First-principles data

Q: What does r²SCAN give for erlichmanite (osmium(IV) sulfide)?
A: The mean atomic volume is 15 Å^3/atom.
Experimentally, it has a volume of 14.79 Å³/atom (diffraction).

Q: What does r²SCAN give for SrMg4GeSb2 (space group #166)?
A: The mean atomic volume is 27 Å^3/atom.